[DFT-r2SCAN] tetragonal KLaTa2O6 (space group P4/mmm): calculated band gap = 0.00 eV
[PET-OMat-S (machine-learned potential)] cubic magnesium sulfide (MgS) (space group F-43m): volume = 23.1 Å³ per atom [observed: MgS (Fm-3m): volume 17.61 Å³/atom (diffraction)]
[DFT-PBEsol] Ca4P2O (space group I4/mmm): elastic constant C33 = 129.2 GPa, elastic constant C44 = 40.91 GPa, Poisson's ratio (Hill average) = 0.215, longitudinal speed of sound in a polycrystal = 6.942 km/s, transverse speed of sound in a polycrystal = 4.181 km/s, elastic Debye temperature = 497.2 K
[PBE+D3] tetragonal NaBiSe2 (space group P4/mmm): energy relative to the R-3m order = 111.3 meV/atom
[DFT-PBE] cubic PtInAl (space group F-43m), biaxial ε_∥ = +3.6%, (001) plane: density of states within about 0.2 eV of the Fermi level = 0.404 states/eV per atom, mean Fermi velocity = 10.33 10⁵ m/s, energy relative to the unstrained cell = 19.85 meV/atom, mean in-plane stress, positive in tension = 4.574 GPa
[DFT-PBEsol] fcc Ir (space group Fm-3m): density of states within about 0.2 eV of the Fermi level = 0.973 states/eV per atom, mean Fermi velocity = 7.486 10⁵ m/s, Drude plasma energy (mean over directions) = 10.40 eV, resistivity times mean free path, ρλ (mean over directions) = 3.760 10⁻¹⁶ Ω m² [observed: Ir (Fm-3m): product of resistivity and mean free path 3.8 10⁻¹⁶ Ω m² (film, 295 K, by Fuchs' model, Fuchs-Sondheimer fit of resistivity against thickness)]
[DFT-r2SCAN] SnGeSe2 (space group R-3m), +3.6% uniaxial strain along [11-20]: volume = 25.1 Å³ per atom
[DFT-PBE] LaTaO4 (space group P-4m2), on the lattice of LuTaO4: mean distance to the nearest neighbour = 2.140 Å, mean distance from the La site to its 4 nearest neighbours = 2.290 Å
[PBE+D3(BJ)] monoclinic GaSb3Se3Te3 (space group Cm): density = 6.381 g/cm³, mean distance to the nearest neighbour = 2.863 Å, lattice constant a = 7.088 Å, lattice constant b = 4.095 Å, lattice constant c = 19.05 Å, β of the conventional cell = 96.98 °
[PW91] rhombohedral K2Mg3Ga3 (space group R3m): density of states within about 0.2 eV of the Fermi level = 0.334 states/eV per atom
[PET-OMat-S (machine-learned potential)] tetragonal Fe2Pt3Pd3 (space group P4mm), biaxial ε_∥ = -0.75%, (001) plane: volume = 14.7 Å³ per atom
[DFT-PBE] rhombohedral Ca3Mn2Al7 (space group R-3m): calculated gap between filled and empty bands at the mesh's k-points, which can be wider than the band gap (0 if under 0.1 eV) = 0.00 eV
[PET-MAD-S 1.6 (machine-learned potential)] InGaAlSb3 (space group Imm2): volume = 31.1 Å³ per atom
[DFT-r2SCAN] tetragonal Ba2ZrSnO6 (space group P4/mmm): energy of formation = -3.09 eV per atom
[PET-OMat-S (machine-learned potential)] monoclinic Sr3Ru2S7 (space group C2/m) (remark: without LO-TO splitting): top optical phonon = 385 cm⁻¹
[DFT-PBE] rhombohedral Mg2SnGeO6 (space group R3): hole mass (harmonic mean over directions) = 1.937 m_e
[DFT (LDA)] Ta3AlC2 MAX phase, under uniaxial strain of -3% in the [0001] direction: density of states within about 0.4 eV of the Fermi level = 0.235 states/eV per atom, energy relative to the unstrained cell = 12.59 meV/atom, uniaxial stress, positive in tension = -9.582 GPa
[HSE03] orthorhombic YScAl2N4 (space group Pmm2): calculated smallest direct gap = 1.827 eV
[revPBE] cubic vanadium disulfide (VS2) (space group Pa-3), +2% biaxial strain parallel to (001), zero out-of-plane strain: largest spin moment on one atom = 1.640 μB
[DFT-PBEsol] tetragonal rubidium azide (RbN3) (space group P4/mmm) (remark: without LO-TO splitting): top optical phonon = 2196 cm⁻¹ [observed: RbN3 (I4/mcm): highest zone-centre phonon 2008 cm⁻¹ (infrared)]
[r2SCAN+D3(BJ)] hexagonal AlBNSb (space group P-6m2): volume = 18.1 Å³ per atom
[DFT-r2SCAN] trigonal SnPt2Se6 (space group P-3m1): density of states within about 0.2 eV of the Fermi level = 0.132 states/eV per atom
[DFT-PBEsol] kesterite-type CZTSe, biaxial ε_∥ = +0.75%, (001) plane: energy relative to the unstrained cell = 0.554 meV/atom, mean in-plane stress, positive in tension = 0.529 GPa
[PET-MAD-S 1.6 (machine-learned potential)] tetragonal NbMoC2 (space group P4/mmm): energy of formation = -0.28 eV per atom
[DFT-r2SCAN] orthorhombic Pt4GeSi3 (space group Cmc21), biaxial ε_∥ = -0.5%, (001) plane: lattice constant a = 7.242 Å, lattice constant b = 11.96 Å, lattice constant c = 5.679 Å, density = 12.66 g/cm³, mean distance to the nearest neighbour = 2.428 Å, shortest distance from Pt to its first shell of neighbours = 2.413 Å
[SevenNet-l3i5 (machine-learned potential)] trigonal Ga6SbAs5 (space group P3m1): volume = 24.7 Å³ per atom
[GFN1-xTB (tight binding)] Ga2AlAs3 (space group P3m1): volume = 23.2 Å³ per atom
[DFT-r2SCAN] Sc3AlGaN5 (space group Imm2), +2.25% biaxial strain in the (010) plane, other dimensions held (remark: without LO-TO splitting): top optical phonon = 653 cm⁻¹
[HSE06@PBE] wurtzite cadmium sulphide (space group P63mc): calculated smallest direct gap = 1.994 eV [observed: band gap 2.4 eV (bulk)]
[HSE06@PBE] InCl (space group Cmcm), -1.2% uniaxial strain along [010]: calculated band gap = 1.18 eV
[DFT-r2SCAN] cubic Ti6Ni16Ge7 (space group Fm-3m), biaxial ε_∥ = +2.4%, (110) plane: density of states within about 0.4 eV of the Fermi level = 0.668 states/eV per atom
[DFT-PBE] tetragonal PTO (space group P4mm): calculated smallest direct gap = 2.884 eV